{"formula": "rock-salt EuO", "experiment": "formation enthalpy -3.146 eV/atom (powder, 298 K, solution microcalorimetry in HCl)", "xc": "HSE06", "E_form [eV per atom]": -2.74}
{"formula": "orthorhombic Th3HfO8", "sg": "Cmmm, orthorhombic", "xc": "r2SCAN", "net spin moment [Bohr magnetons per atom]": 0.00}
{"formula": "PbEu2I6", "sg": "R-3m", "xc": "r²SCAN+rVV10", "remark": "the magnetic order is undecided", "site magnetic moment (max.) [μB]": 6.93, "magnetization [T]": 0.42, "FM stabilisation energy against the most favourable competing order [meV per magnetic atom]": 0.0}
{"formula": "CaMg2FeH8", "sg": "P-3m1", "case": "start: r²SCAN", "xc": "G0W0@r²SCAN", "lowest direct QP gap from one-shot GW starting from r2SCAN [eV]": 3.62, "smallest vertical gap minus band gap by single-shot GW on r2SCAN orbitals [eV]": 0.10}
{"formula": "tetragonal Mn4Fe11Ga5", "sg": "I4/m, tetragonal", "xc": "r2SCAN", "net spin moment [Bohr magnetons per atom]": 2.18}
{"formula": "tetragonal Rb2ScCrF6", "sg": "I4/mmm, tetragonal", "xc": "r²SCAN+U", "site magnetic moment (max.) [μB]": 3.58, "magnetization [T]": 0.00, "FM stabilisation energy against the most favourable competing order [meV per magnetic atom]": -1.9}
{"formula": "cubic Cs2NaBiCl6", "sg": "Fm-3m, cubic", "xc": "DD-r²SCANH with spin-orbit coupling", "excess of the smallest direct bandgap over the fundamental bandgap at the DD-r2SCANH level [eV]": 0.35}
{"formula": "orthorhombic SrInGaO4", "sg": "Pnma, orthorhombic", "xc": "r2SCAN", "optical dielectric constant calculated with r2SCAN": 3.40}
{"formula": "tetragonal RaBaBr4", "sg": "P4/mmm, tetragonal", "xc": "r²SCAN+rVV10", "V/N [Å^3/atom]": 38.9}
{"formula": "trigonal KNaCrO4", "sg": "P3m1, trigonal", "xc": "r2SCAN", "theoretical density [g cm⁻³]": 2.80, "formation energy with respect to competing phases [meV atom⁻¹]": 18, "cohesive energy (E_coh) [eV per atom]": 4.49}
{"formula": "VAl", "sg": "Cmmm", "case": "no spin", "xc": "r2SCAN", "bulk modulus B0 [GPa]": 155}
{"formula": "orthorhombic SrNiN", "sg": "Cmcm, orthorhombic", "xc": "r²SCAN+rVV10", "net spin moment [Bohr magnetons per atom]": 0.00}
{"formula": "orthorhombic Li4SiO4", "sg": "Cmcm, orthorhombic", "experiment": "Li4SiO4 (P21/m): formation enthalpy -556.9 kcal/mol (298 K)", "xc": "HSE06", "E_form [eV per atom]": -2.45}
{"formula": "tetragonal CsMnVO4", "sg": "I-4, tetragonal", "xc": "r²SCAN+U", "theoretical density [g cm⁻³]": 3.35}
{"formula": "trigonal NaGaMo2O8", "sg": "P-3m1, trigonal", "xc": "r2SCAN", "elastic shear modulus [GPa]": 26, "Young modulus [GPa]": 67}
{"formula": "orthorhombic Mo2MnSi6", "sg": "C222, orthorhombic", "xc": "the learned potential PET-OMATPES, at its own relaxed structure and not DFT's", "volume after relaxation with a machine-learning potential only [Å^3/atom]": 12.73, "ML-potential formation energy at its own relaxed geometry [eV per atom]": -0.314, "E_hull (ML potential only, no DFT relaxation) [meV atom⁻¹]": 74}